We ran r²SCAN+rVV10 on a (0001)-oriented surface of rhombohedral TlCO3 (R-3) and found that its VBM depth below vacuum (semi-local functional) is 5.74 eV and its E_vac − E_CBM (semilocal DFT) is 3.57 eV.
We ran r²SCAN+rVV10 on chalcopyrite magnesium germanium arsenide and found that its ρ_calc is 4.20 g/cm³, its energy relative to competing phases is 13 meV atom⁻¹ and its E_coh is 3.35 eV atom⁻¹.
We ran r2SCAN meta-GGA on a (211)-oriented surface of cubic VSrO3 (Pm-3m) and found that its work function Φ is 3.89 eV.
We ran r²SCAN+rVV10 on monoclinic MoNbO4 (P21) and found that its ρ_calc is 6.17 g/cm³, its energy relative to competing phases is 31 meV atom⁻¹ and its E_coh is 6.52 eV atom⁻¹.
We ran DFT-LDA on cubic Cu7Se4 (P-43m) and found that its G is 14 GPa and its Young's modulus is 40 GPa.
When orthorhombic TiLu2O5 (Cmcm) is calculated with r2SCAN meta-GGA, the total magnetic moment per atom is 0.00 μB per atom.
We ran HSE06 hybrid DFT on tetragonal iron trigallide (P42/mnm) and found that its calculated band gap E_g is 0.94 eV.
When Rb2SrHfO4 (P2/c) is calculated with an estimate of Ce³⁺'s light (r²SCAN+U ΔSCF and a learned potential's force constants, scaled to measurement), the estimated photon energy of 5d → 4f emission from trivalent cerium is 2.05 eV.
We ran the study of adsorption in BEEF-vdW (on RPBE's structures) on a (0001)-oriented surface of hexagonal Pt2W2C (P63/mmc) (slab: large) and found that its σ_BEEF-vdW(ΔE_ads(F)) is 0.12 eV.
We ran r2SCAN meta-GGA on rhombohedral PaLuO4 (R-3m) and found that its G is 96 GPa and its Young's modulus is 249 GPa.
We ran r²SCAN+rVV10 on a (01-12)-oriented surface of rhombohedral GaAuO2 (R-3m) and found that its VBM depth below vacuum (semi-local functional) is 4.99 eV and its E_vac − E_CBM (semilocal DFT) is 4.69 eV.
We ran r2SCAN meta-GGA on a (211)-oriented surface of tetragonal Ga4Au3Ba (P4/mmm) and found that its work function Φ is 3.40 eV.
We ran r²SCAN+rVV10 on rhombohedral InBiNa2Te4 (R-3m) and found that its compression modulus is 33 GPa.
When Sc6AgPb (P-6m2) is calculated with r2SCAN meta-GGA, the average energy of a set of vacancies is 1.28 eV.
When CaNiSi2O6 (C2/c) is calculated with r²SCAN+U, the E_form is -2.88 eV atom⁻¹.
We ran r2SCAN meta-GGA on BaIn4O7 (C2/c) and found that its ρ_calc is 5.21 g/cm³, its energy relative to competing phases is 166 meV atom⁻¹ and its E_coh is 4.50 eV atom⁻¹.
When rhombohedral Sc4Pt3GeO14 (R-3m) is calculated with r2SCAN meta-GGA, the E_form is -2.30 eV atom⁻¹.
We ran r2SCAN meta-GGA on a (10-10)-oriented surface of hexagonal Ga3InSb3As (P63mc) and found that its VBM depth below vacuum is 4.69 eV.
We ran r2SCAN meta-GGA on tetragonal TiAlLiO4 (P4122) and found that its ρ_calc is 3.61 g/cm³, its energy relative to competing phases is 39 meV atom⁻¹ and its E_coh is 6.13 eV atom⁻¹.
We ran optB86b-vdW on monoclinic Bi2PbO4 (P2) and found that its energy cost of exfoliation per unit area (ΔE_exf) is 21.2 meV Å⁻².
We ran r²SCAN+D4 on monoclinic germanium ditelluride (P21/c) and found that its average volume per atom is 34.8 A^3/atom.
When monoclinic Fe2LiKSi4O12 (C2/m) is calculated with r²SCAN+U, the total magnetic moment per atom is 0.00 μB per atom.
When tetragonal FeNiMg6O8 (I4/mmm) is calculated with r²SCANh, the highest magnetic moment on any atom is 3.35 Bohr magnetons, the magnetization is 0.16 T and the FM stabilisation energy against the most favourable competing order is -131 meV per magnetic atom.
We ran r²SCAN+D4 on triclinic W2V2O11 (P-1) and found that its total magnetic moment per atom is 0.00 μB per atom.